First-principles data

| Crystal | Space group | System | Method | Result | experimental value |
|---|---|---|---|---|---|
| SrCaAsI | Pmm2 | +0.5% isotropic strain within the (001) plane | r2SCAN | a-axis lattice constant 4.910 Å; unit-cell parameter b 5.003 Å; unit cell dimension c 7.288 Å; crystal density 3.056 g cm⁻³; mean distance to the closest neighbouring atom 2.949 Å; smallest first-neighbour distance of calcium 2.797 Å | - |
| B2 TaRu | - | - | PBEsol | a-axis lattice constant 3.142 Å; crystal density 15.10 g cm⁻³; mean distance to the closest neighbouring atom 2.721 Å | a = 3.187 Å (diffraction); TaRu (L1_0, P4/mmm): density = 14.83 g/cm³ |